Calculated properties

KGa2SnP3 (P3m1), temperature: 300 by Boltzmann equation in PET-MAD, on a structure that the potential relaxed and DFT didn't => ratio of coherences' conductivity κ_C to total lattice thermal conductivity at room temperature (Boltzmann equation, machine-learned force field) 0.52 %, relative contribution of four-phonon processes to the scattering of heat-carrying modes at room temperature, from the Boltzmann transport equation with a machine-learned potential 10.2 %, thermal-conductivity-weighted median phonon mean free path at room temperature from the BTE with a machine-learning interatomic potential 48.8 nm, κ_L along a at room temperature (MLIP, BTE) 13.19 W/mK, BTE-calculated LTC along the b axis at room temperature using a machine-learning force field (MLFF) 13.19 W/mK, MLIP-based BTE lattice thermal conductivity along c at room temperature 3.15 W/mK
Fe2Ga2AlN5 (I-4m2), temperature: 300 by Boltzmann equation in r2SCAN => r2SCAN Boltzmann-equation mean phonon linewidth relative to frequency at room temperature 0.31 %, off-diagonal fraction κ_OD/κ_L at room temperature (BTE, r2SCAN) 0.19 %
W2ReC3 (R32), (10-11) surface by r2SCAN => vacuum work function 4.28 eV
TiHf₃Si₄O₁₆ (P4̄m2, tetragonal) by HSE06 => volume 10.5 Å³ per atom
TiCdDy₆O₁₂ (Cm, monoclinic) by r2SCAN (remark: 4f levels left out) => theoretical E_gap 3.79 eV
Sn₁₂Zn₂K₄Ge₉ (P4₂/mmc, tetragonal), (101) surface by r2SCAN => vacuum work function 3.88 eV
scandium(III) sulfide (R3̄c, rhombohedral) by TASK => theoretical offset of the lowest direct gap above the band gap from the TASK meta-GGA 0.19 eV
La₄Te₃I₂ (P3̄m1, trigonal) by vdW-DF-cx => formation enthalpy -1.55 eV/atom
wurtzite indium antimonide by r2SCAN+rVV10 => bulk modulus B_0 46 GPa; vs lab value: InSb (zincblende, F-43m): bulk modulus 47.4 GPa
Au₃Ac₃Sb₄ (I4̄3d, cubic) by r2SCAN => magnetic moment 0.00 μB per atom
Ta₅As₄ (I4/m, tetragonal) by r2SCAN+rVV10 => volume 18.3 Å³ per atom; vs lab value: volume 18.29 Å³/atom (diffraction)
FeMnB₃ (Cmcm, orthorhombic) by r2SCAN => volume 7.9 Å³ per atom